Hf(HPO3)2 [P-3] was studied in r2SCAN+rVV10, where its volume equals 12.2 Å³/atom. orthorhombic Na₅InS₄ [#23] was studied in DFT-r2SCAN, where its volume equals 24.9 Å³/atom. Li5AsTe [R-3m] was studied in r2SCAN+rVV10, where its volume equals 18.7 Å³/atom. cubic MnNiRuSi [#216] was studied in DFT-r2SCAN, where its volume equals 12.3 Å³/atom. Within HSE06+D3, trigonal CuSbTeSe [#156] is found to have a volume of 24.8 Å³/atom. Within r2SCAN+U, orthorhombic UO₂Cl₂ [#62] is found to have a volume of 21.6 Å³/atom. In the lab, it shows a volume of 20.99 Å³/atom (diffraction). Within DFT-r2SCAN, Co₂FeO₄ spinel is found to have a volume of 9.9 Å³/atom. Within DFT-r2SCAN, tetragonal Li₃SnBi₂ [#141] is found to have a volume of 23.7 Å³/atom. Within DFT-r2SCAN, CuFe2O4 [P1] is found to have a volume of 10.5 Å³/atom. Within DFT-PBE, Ce2Ir6B3 [P-6m2] is found to have a volume of 14.4 Å³/atom. tetragonal KAl₂H₇ [#123] was studied in DFT-PBEsol, where its volume equals 11.0 Å³/atom. Within DFT-PBE, cubic ScHfFe₄ [#216] is found to have a volume of 14.1 Å³/atom. Within DFT-r2SCAN, orthorhombic CrPuS₃ [#62] is found to have a volume of 18.7 Å³/atom. Within r2SCAN+rVV10, monoclinic Cs₂CdBr₄ [#11] is found to have a volume of 39.0 Å³/atom. Measurements on Cs2CdBr4 (Pnma) find a volume of 40.60 Å³/atom (diffraction). Within r2SCAN+U, rhombohedral CoSc₂RuO₆ [#146] is found to have a volume of 11.1 Å³/atom. Within r2SCAN+U, monoclinic Rb₂Fe(SO₄)F₂ [#4] is found to have a volume of 17.5 Å³/atom.